Simulation summary

## tetragonal Au-Zn compound Au3Zn (P4/mmm)
DFT-HSE06 results
volume: 17 Å³ per atom
expt.: Au3Zn (Cmce): volume 16.26 Å³/atom (diffraction)

## h-BN, +0.5% strain applied along the [11-20] axis
DFT-HSE06 results
calculated E_g: 5.5 eV
expt.: unstrained BN (hexagonal, P63/mmc): band gap 6.4 eV (approximate)

## W4S5Se3 (P3m1)
optB86b-vdW results
calculated E_g: 0.7 eV

## HfZrS4 (P2/m), -0.8% biaxial strain in the (001) plane
DFT (LDA) results
calculated direct gap E_g,dir: 0.900 eV

## orthorhombic Ti-Cu compound TiCu (Cmmm)
optB88-vdW results
volume: 14 Å³ per atom
expt.: TiCu (P4/mmm): volume 14.08 Å³/atom (diffraction)

## hexagonal chromium nitride (Cr3N) (P6322), biaxial ε_∥ = -1.5%, (0001) plane
DFT (LDA) results
mean density of states in a window of roughly ±0.2 eV centred on E_F: 0.917 states/eV per atom
E_strained − E_unstrained: 7.148 meV/atom
average in-plane normal stress (+ tensile, − compressive): -7.976 GPa

## triclinic NbTe2Br2 (P-1)
rev-vdW-DF2 results
ΔE_f: -0.8 eV per atom

## tetragonal BaAl2Po4 (I422)
DFT-r2SCAN results
lattice constant a: 8.859 Å
c-axis lattice parameter: 6.904 Å
ρ: 6.296 g/cm³
avg. NN distance r_NN: 2.878 Å
average nearest-neighbor distance around Al (CN = 4): 2.738 Å

## rhombohedral indium gallium phosphide (In4Ga3P7) (R3m)
DFT-PBEsol results
isotropic aggregate V_S: 2.899 km s⁻¹
θ_D from the mean sound velocity: 337.5 K

## rhombohedral Ta-V-Al compound Ta2V3Al (R-3m)
DFT-PBEsol results
volume: 15 Å³ per atom

## cubic Au-Ag-In compound AuAgIn (F-43m)
DFT-PBEsol results
ΔE_f: -0.1 eV per atom

## trigonal Ru-Cu-Al compound Ru2CuAl9 (P-3m1)
DFT-r2SCAN results
volume: 14 Å³ per atom